Computed values

formula & space group & method & atomic volume [Å^3/atom] & lab value \\
\hline
double perovskite strontium gallium tantalate & Fm$\bar{3}$m & PET-OMat-S (machine-learned potential) & 12.7 & Sr2GaTaO6 (I4/m): volume 12.27 Å³/atom (298 K, diffraction) \\